Formula	Space group	System	Functional	V/N [Å³/atom]	expt.
CrMoO6	P4/mmm	-	PET-OMat-S (machine-learned potential)	13.4	-
Lu-Y-Ni-In compound LuYNi2In	Amm2	-	MACE-MPA-0 (machine-learned potential)	20.1	-
Ta-Mo compound TaMo	Cmmm	-	DFT (LDA)	16.0	-
ScGe2SbTe5	P3m1	-	rev-vdW-DF2	29.2	-
Zn2SSe	P-4m2	-2.4% (001) biaxial strain	Stillinger-Weber (force field)	21.0	-
sodium mercury chloride NaHgCl2	P4/mmm	-	DFT (LDA)	22.6	-
titanium zirconium niobium nitride Ti3ZrNb2N6	P3m1	-	DFT-r2SCAN	10.4	-
yttrium cadmium selenide Y2CdSe4	P3m1	P3m1 configuration, 50% heteroatomic pairs	DFT-PBEsol	32.7	-
In-Al compound InAl	R-3m	-	DFT-PBE	22.4	-
cubic BaPbO3	-	-	MACE-MPA-0 (machine-learned potential)	16.5	BaPbO3 (C2/m): volume = 15.47 Å³/atom (diffraction)
h-BN	-	-4.5% (0001) biaxial strain	GFN1-xTB (tight binding)	8.5	unstrained BN (P63/mmc): volume = 9.04 Å³/atom (diffraction)
magnesium bismuth tin oxide MgBi2SnO6	Cm	under 5 GPa pressure	PET-MAD-S 1.6 (machine-learned potential)	13.2	-